First-principles data

HSE run on LiAlSi (F-43m) finished: calculated least direct gap = 2.29 eV
r²SCAN+rVV10 run on CuS2 (Pnnm) finished: net magnetic moment = 0.00 μB/atom
G₀W₀@r²SCAN run on Pb2MgO5 (Cmcm) finished: electrons' onset of fast impact ionisation by G0W0 = 7.01 eV, calculated band gap by G0W0, as the ionisation rates use it = 1.56 eV, holes' onset of fast impact ionisation by G0W0 = 3.3 eV, lifetime of electrons 15 eV above the conduction bottom by G0W0 = 1.84 fs
r²SCAN+U run on SrCo2(PO4)2 (P-3) finished: density = 3.51 g/cm³, energy above competing phases = 15 meV/atom
r²SCAN run on Mg2HgTe3 (Cc) finished: static dielectric constant = 10.8
GGA-PBEsol run on MoPt2Si3 (Pmc2_1) finished: phonon-limited resistivity at 300 K = 21.1 μΩ cm
r²SCAN run on Tc3Al2 (P4/nmm) finished: net magnetic moment = 0.00 μB/atom
r²SCAN run on KFeO2 (I-42d) finished: formation energy = -1.81 eV/atom; vs measured: KFeO2 (Pbca): formation enthalpy = -691 kJ/mol (298 K, thermochemical tables)
HSE run on MnPtAsO6 (P-31c) finished: calculated least direct gap = 1.61 eV, calculated band gap with spin-orbit coupling = 1.62 eV
r²SCAN run on BaSrCe2O6 (P2_1/m) finished: bulk modulus = 121 GPa
Boltzmann equation in r²SCAN run on Cu2ZnSnS4 (I-4) finished: share of the lattice thermal conductivity that is tunnelling between modes at 300 K by the Boltzmann equation in r2SCAN = 1.45 %, ratio of the best direction's lattice thermal conductivity to the worst's at 300 K by the Boltzmann equation in r2SCAN = 1.03, lattice thermal conductivity in its worst direction at 300 K by the Boltzmann equation in r2SCAN = 9.29 W/(m K), mean width of the phonons, as a share of their frequency, at 300 K by the Boltzmann equation in r2SCAN = 2.09 %, mean lattice thermal conductivity in r2SCAN at 300 K = 9.38 W/(m K); vs measured: thermal conductivity = 5.1 W/(m K) (single crystal, 295 K, 3-omega method)
phonons at Γ and the response to a field (r²SCAN) run on wurtzite-stannite Cu2HgGeS4 (Pmn2_1), temperature: 300, bands: hse06, carriers: holes, doping: 19 finished: static permittivity, as AMSET was given it = 14.1, polar phonon's effective energy = 20 meV
an optimally tuned hybrid (PBE-based, with a spin-orbit correction) run on wurtzite MgTe finished: calculated excess of the least direct gap over the band gap, by the optimally tuned hybrid = 0.00 eV
r²SCAN+U+rVV10 run on Li3CuO2F2 (Cmmm) finished: shear modulus = 62 GPa, Young's modulus = 151 GPa
r²SCAN run on Mo2Be (I4/mcm), (100) surface finished: work function = 4.33 eV
Boltzmann equation in r²SCAN, with Ca's mass set to 137.3 run on CaLu2O4 (Pnma), temperature: 300, mass of: Ca, mass: 137.3 finished: mean lattice thermal conductivity at 300 K by the Boltzmann equation in r2SCAN, with one element's mass changed = 2.73 W/(m K), lattice thermal conductivity in its best direction at 300 K by the Boltzmann equation in r2SCAN, with one element's mass changed = 4.37 W/(m K), lattice thermal conductivity in its worst direction at 300 K by the Boltzmann equation in r2SCAN, with one element's mass changed = 1.91 W/(m K), ratio of the best direction's lattice thermal conductivity to the worst's at 300 K by the Boltzmann equation in r2SCAN, with one element's mass changed = 2.29, mean lattice thermal conductivity with one isotope of each element at 300 K by the Boltzmann equation in r2SCAN, with one element's mass changed = 2.74 W/(m K), mean width of the phonons, as a share of their frequency, at 300 K by the Boltzmann equation in r2SCAN, with one element's mass changed = 3.75 %
rev-vdW-DF2 run on Th2BI2 (R-3m) finished: formation energy = -0.84 eV/atom
r²SCAN run on BaPt (Cmcm) finished: density = 9.33 g/cm³, energy above competing phases = 50 meV/atom, cohesive energy = 4.70 eV/atom, states at Fermi level = 0.08 per eV per atom
r²SCAN run on Ni2PdSi (Cmcm) finished: net magnetic moment = 0.00 μB/atom
isotropic Eliashberg theory in r²SCAN run on Sc2TcSi2 (C2/m), spin-orbit: if heavy finished: superconducting temperature by isotropic Eliashberg theory in r2SCAN, with any correction for spin-orbit coupling = 3.3 K
GW (G₀W₀@r²SCAN) run on Mg3TeO6 (R-3), start: r²SCAN finished: calculated band gap = 6.44 eV
r²SCAN run on Sc2GeTe4 (C2/m) finished: formation energy = -1.00 eV/atom
r²SCAN run on TiTaC2 (P4/mmm) finished: shear modulus = 229 GPa, Young's modulus = 549 GPa
HSE run on In4SnSe4 (Pa-3) finished: calculated least direct gap = 1.62 eV; vs measured: band gap = 1.6 eV (powder, diffuse reflectance UV-visible spectroscopy)